Computed values

Formula; Symmetry; Case; lab value; Theory; Volume [Å³ per atom]
WMoO6; R3m, #160; -; -; DFT-r2SCAN; 14
β-BeO; -; at 10 GPa; BeO (P42/mnm) at ambient pressure: volume 6.97 Å³/atom (diffraction); DFT-r2SCAN; 7
RbMgZnBO3Br2; R3, #146; -; -; mBEEF; 24
Ru3Ga; Fm-3m, #225; -; -; r2SCAN-L; 14
ZrTiTe4; P2/m, #10; -; -; r2SCAN+D3(BJ); 29
Co2NiAl3; C2/m, #12; -; -; DFT (LDA); 11
Cu3Si2; R-3m, #166; -; -; DFT-HSE06; 13
HfZrV2Ge2; P4mm, #99; -; -; DFT-HSE06; 17
TiV3O6; R3, #146; -; -; MACE-MPA-0 (machine-learned potential); 11
Rh3PtGa2; P-3m1; -; -; DFT-r2SCAN; 14
CuHg2GaTeS3; P1; -; -; DFT-PBEsol; 24
chalcopyrite CuBS2; -; ε_biax = +2.25% in the (100) plane; -; DFT-r2SCAN; 14